DFT results

hexagonal WC (P-6m2); CHGNet 0.3.0 (machine-learned potential); shear modulus (Hill average) 63.29 GPa; Young's modulus (Hill average) 173.6 GPa; elastic constant C11 308.2 GPa; elastic constant C12 153.0 GPa; elastic constant C13 159.3 GPa; elastic constant C33 517.6 GPa [experiment: shear modulus = 280 GPa, Young's modulus = 720 GPa (hexagonal), C11 = 720 GPa (single crystal, ultrasonic pulse-echo), C12 = 254 GPa (single crystal), C13 = 267 GPa (single crystal), C33 = 972 GPa (single crystal, ultrasonic pulse-echo)]
HgSnSTe (No. 123); PET-OMat-S (machine-learned potential); shear modulus (Hill average) 18.67 GPa; Young's modulus (Hill average) 49.14 GPa; elastic constant C11 54.47 GPa; elastic constant C12 36.58 GPa; elastic constant C13 25.76 GPa; elastic constant C33 134.6 GPa
Sc2AlGaAs4 (P4/mmm); PET-MAD-S 1.6 (machine-learned potential); shear modulus (Hill average) 40.91 GPa; Young's modulus (Hill average) 105.2 GPa; elastic constant C11 152.6 GPa; elastic constant C12 55.92 GPa; elastic constant C13 42.32 GPa; elastic constant C33 150.4 GPa
In2NP (No. 115); DFT-r2SCAN; shear modulus (Hill average) 39.26 GPa; Young's modulus (Hill average) 103.4 GPa; elastic constant C11 162.9 GPa; elastic constant C12 46.11 GPa; elastic constant C13 76.61 GPa; elastic constant C33 121.1 GPa
tin silicide (SnSi7) (No. 215); PET-OMAD-S (machine-learned potential); shear modulus (Hill average) 41.31 GPa; Young's modulus (Hill average) 105.7 GPa; elastic constant C11 118.5 GPa; elastic constant C12 60.11 GPa; elastic constant C44 52.14 GPa; Poisson's ratio (Hill average) 0.279
In5P2As2Sb (I-4m2); PET-OMAD-S+D3(BJ) (machine-learned potential); shear modulus (Hill average) 24.52 GPa; Young's modulus (Hill average) 64.65 GPa; elastic constant C11 96.78 GPa; elastic constant C12 30.88 GPa; elastic constant C13 49.82 GPa; elastic constant C33 79.94 GPa
Zn2SnGeO6 (No. 146); rigid-ion Morse (force field); shear modulus (Hill average) 71.88 GPa; Young's modulus (Hill average) 188.3 GPa; elastic constant C11 332.6 GPa; elastic constant C12 131.2 GPa; elastic constant C13 80.48 GPa; elastic constant C33 259.0 GPa
barium zirconium lead oxide (Ba2ZrPbO6) (No. 123); SevenNet-l3i5 (machine-learned potential); shear modulus (Hill average) 73.28 GPa; Young's modulus (Hill average) 184.2 GPa; Poisson's ratio (Hill average) 0.257; longitudinal speed of sound in a polycrystal 5.663 km/s; transverse speed of sound in a polycrystal 3.240 km/s; elastic Debye temperature 426.1 K
beta-SrSi2 (No. 141); PET-OMat-S (machine-learned potential); shear modulus (Hill average) 35.21 GPa; Young's modulus (Hill average) 87.16 GPa; energy relative to the P4332 structure -22.35 meV/atom; Poisson's ratio (Hill average) 0.238; longitudinal speed of sound in a polycrystal 5.443 km/s; transverse speed of sound in a polycrystal 3.193 km/s
Pt2Pd2GeNi (Pmmm); SevenNet-l3i5 (machine-learned potential); shear modulus (Hill average) 22.54 GPa; Young's modulus (Hill average) 64.56 GPa; Poisson's ratio (Hill average) 0.432; longitudinal speed of sound in a polycrystal 3.927 km/s; transverse speed of sound in a polycrystal 1.357 km/s; elastic Debye temperature 180.0 K
cubic PbTiO3; PET-OMat-S (machine-learned potential); shear modulus (Hill average) 89.18 GPa; Young's modulus (Hill average) 227.7 GPa; elastic constant C11 277.3 GPa; elastic constant C12 116.2 GPa; elastic constant C44 95.48 GPa [experiment: C11 = 234 GPa (cubic paraelectric, 783 K), C44 = 62 GPa (cubic paraelectric, 783 K); PbTiO3 (P4mm): Young's modulus = 81 GPa (298 K)]
SnSiO4 (No. 216); MACE-MPA-0+D3(BJ) (machine-learned potential); shear modulus (Hill average) 24.69 GPa; Young's modulus (Hill average) 68.58 GPa; elastic constant C11 118.5 GPa; elastic constant C12 95.20 GPa; elastic constant C44 40.62 GPa; Poisson's ratio (Hill average) 0.389
Cd4Rh2HgSi (R3m); PET-OMAD-S (machine-learned potential); shear modulus (Hill average) 14.51 GPa; Young's modulus (Hill average) 40.81 GPa; elastic constant C11 123.7 GPa; elastic constant C12 89.43 GPa; elastic constant C13 57.02 GPa; elastic constant C33 66.43 GPa
K2InGaSe4 (I-42m); MACE-MPA-0 (machine-learned potential); shear modulus (Hill average) 8.17 GPa; Young's modulus (Hill average) 21.34 GPa; elastic constant C11 26.51 GPa; elastic constant C12 11.40 GPa; elastic constant C13 5.43 GPa; elastic constant C33 79.65 GPa
Si7Ge (No. 215); DFT-PBE; shear modulus (Hill average) 60.34 GPa; Young's modulus (Hill average) 146.5 GPa; elastic constant C11 147.0 GPa; elastic constant C12 54.44 GPa; elastic constant C44 72.04 GPa
gray tin (Sn); GFN1-xTB (tight binding); shear modulus (Hill average) 17.63 GPa; Young's modulus (Hill average) 48.09 GPa; elastic constant C11 74.49 GPa; elastic constant C12 50.92 GPa; elastic constant C44 23.10 GPa; Poisson's ratio (Hill average) 0.364 [experiment: C11 = 69 GPa (cubic, single crystal), C12 = 29.3 GPa (gray tin, 300 K), C44 = 36.2 GPa (semiconducting form); Sn (beta (white tin), I41/amd): Poisson's ratio = 0.33; Sn (body-centred tetragonal, I41/amd): shear modulus = 19 GPa, Young's modulus = 55 GPa]
scandium indium nitride (ScInN2) (No. 123); SevenNet-0 (machine-learned potential); shear modulus (Hill average) 91.71 GPa; Young's modulus (Hill average) 236.1 GPa; elastic constant C11 314.2 GPa; elastic constant C12 94.52 GPa; elastic constant C13 136.7 GPa; elastic constant C33 299.1 GPa
barium hafnium selenide (Ba2Hf7Se16) (No. 148); SevenNet-l3i5+D3(BJ) (machine-learned potential); shear modulus (Hill average) 24.81 GPa; Young's modulus (Hill average) 65.64 GPa; elastic constant C11 98.84 GPa; elastic constant C12 45.41 GPa; elastic constant C13 45.32 GPa; elastic constant C33 86.62 GPa
CuGaAsBr (No. 24); PET-MAD-S 1.6 (machine-learned potential); shear modulus (Hill average) 21.48 GPa; Young's modulus (Hill average) 55.65 GPa
Ta3NbS7Se (No. 156); PBE+D3(BJ); shear modulus (Hill average) 37.51 GPa; Young's modulus (Hill average) 91.59 GPa; elastic constant C11 195.4 GPa; elastic constant C12 63.71 GPa; elastic constant C13 12.18 GPa; elastic constant C33 50.00 GPa
IrPdSi2 (Pmc21); MACE-MPA-0 (machine-learned potential); shear modulus (Hill average) 73.83 GPa; Young's modulus (Hill average) 193.5 GPa; Poisson's ratio (Hill average) 0.310; longitudinal speed of sound in a polycrystal 5.175 km/s; transverse speed of sound in a polycrystal 2.715 km/s; elastic Debye temperature 369.0 K
ZrSSe (P-3m1); DFT (LDA); shear modulus (Hill average) 27.72 GPa; Young's modulus (Hill average) 67.45 GPa; elastic constant C11 128.8 GPa; elastic constant C12 24.61 GPa; elastic constant C13 10.82 GPa; elastic constant C33 49.01 GPa
thallium gallium phosphide (TlGa2P3) (No. 119), lattice fixed to that of TlIn2P3; PET-OMat-S (machine-learned potential); shear modulus (Hill average) 30.27 GPa; Young's modulus (Hill average) 65.89 GPa; elastic constant C11 69.55 GPa; elastic constant C12 0.23 GPa; elastic constant C13 11.18 GPa; elastic constant C33 55.88 GPa
W-Ir-Pt compound W2IrPt (No. 25); MACE-MPA-0 (machine-learned potential); shear modulus (Hill average) 160.9 GPa; Young's modulus (Hill average) 418.3 GPa; Poisson's ratio (Hill average) 0.300; longitudinal speed of sound in a polycrystal 5.228 km/s; transverse speed of sound in a polycrystal 2.795 km/s; elastic Debye temperature 375.1 K
AuCu3-type YIn3; PET-OMAD-S (machine-learned potential); shear modulus (Hill average) 29.70 GPa; Young's modulus (Hill average) 76.44 GPa; elastic constant C11 92.59 GPa; elastic constant C12 43.46 GPa; elastic constant C44 33.71 GPa; Poisson's ratio (Hill average) 0.287
barium zirconium tantalum oxide (Ba4Zr3TaO12) (No. 229); MACE-MPA-0 (machine-learned potential); shear modulus (Hill average) 86.10 GPa; Young's modulus (Hill average) 216.8 GPa; elastic constant C11 283.8 GPa; elastic constant C12 83.14 GPa; elastic constant C44 77.73 GPa
Ca2AgIn (Amm2); PET-MAD-S 1.6 (machine-learned potential); shear modulus (Hill average) 18.68 GPa; Young's modulus (Hill average) 47.18 GPa; Poisson's ratio (Hill average) 0.263; longitudinal speed of sound in a polycrystal 3.630 km/s; transverse speed of sound in a polycrystal 2.058 km/s; elastic Debye temperature 223.0 K
AlSbP2F2 (No. 10); PET-MAD-S 1.6 (machine-learned potential); shear modulus (Hill average) 21.22 GPa; Young's modulus (Hill average) 56.52 GPa
lithium aluminum nickel oxide (Li3Al2NiO6) (No. 12); PET-OMat-S (machine-learned potential); shear modulus (Hill average) 83.03 GPa; Young's modulus (Hill average) 206.3 GPa; Poisson's ratio (Hill average) 0.242; longitudinal speed of sound in a polycrystal 8.029 km/s; transverse speed of sound in a polycrystal 4.684 km/s; elastic Debye temperature 761.2 K
C15 NaPt2 (Fd-3m); PET-OMAD-S (machine-learned potential); shear modulus (Hill average) 74.28 GPa; Young's modulus (Hill average) 188.9 GPa; elastic constant C11 214.3 GPa; elastic constant C12 99.33 GPa; elastic constant C44 88.18 GPa; Poisson's ratio (Hill average) 0.271
cobalt palladium boride (CoPdB) (No. 46); MACE-MPA-0 (machine-learned potential); shear modulus (Hill average) 53.98 GPa; Young's modulus (Hill average) 149.1 GPa; Poisson's ratio (Hill average) 0.381; longitudinal speed of sound in a polycrystal 5.450 km/s; transverse speed of sound in a polycrystal 2.393 km/s; elastic Debye temperature 369.1 K
hafnium titanium nitride (Hf2Ti5N7) (No. 71); GFN1-xTB (tight binding); shear modulus (Hill average) 105.7 GPa; Young's modulus (Hill average) 272.3 GPa; Poisson's ratio (Hill average) 0.288; longitudinal speed of sound in a polycrystal 6.406 km/s; transverse speed of sound in a polycrystal 3.492 km/s; elastic Debye temperature 547.5 K